Simulation summary

[PBE] rock-salt TaC [Fm-3m], (110) surface, 6.3 Å film: work function = 4.17 eV; vs expt.: TaC (Fm-3m): work function 3.8 eV
[LDA] dhcp cobalt metal [P6_3/mmc], (0001) surface, 13.9 Å film: work function = 5.37 eV; vs expt.: Co (hcp, P63/mmc): work function 5.1 eV ((0001) face, 300 K, photoemission)